DFT results

Within r2SCAN meta-GGA, ZnSiO3 (space group Cmcm, orthorhombic) is found to have a cell volume per atom of 8.4 Å3/atom. In the lab, ZnSiO3 (C2/c) shows a volume of 11.05 Å³/atom (diffraction).

Within r2SCAN+rVV10, Zr2WTiTe8 (space group C2/m) is found to have a cell volume per atom of 28.3 Å3/atom.

Al3In4P2As5 (space group R3m, rhombohedral) was studied in PET-MAD-S 1.6 (machine-learned potential), where its cell volume per atom equals 25.2 Å3/atom.

Al7Lu3 (space group Cmmm, orthorhombic) was studied in HSE06 hybrid DFT, where its cell volume per atom equals 19.8 Å3/atom.

Within PET-OMat-S (machine-learned potential), V5CuFe4 (space group P4/mmm) (remark: doubtful: it relaxed to a cell whose proportions differ from the given one's by over 8%) is found to have a cell volume per atom of 12.1 Å3/atom.

Within r2SCAN meta-GGA, MnMoNb6 (space group Cmmm, orthorhombic) is found to have a cell volume per atom of 16.7 Å3/atom.

SnSr2O4 (space group P42/ncm, tetragonal) was studied in PET-OMAD-S+D3(BJ) (machine-learned potential), where its cell volume per atom equals 14.4 Å3/atom.

rock-salt GaTe (space group Fm-3m) (-0.75% uniaxial strain along [001]) was studied in HSE06 hybrid DFT, where its cell volume per atom equals 25.2 Å3/atom. Experimentally, unstrained GaTe (C2/m) has a volume of 29.94 Å³/atom (diffraction).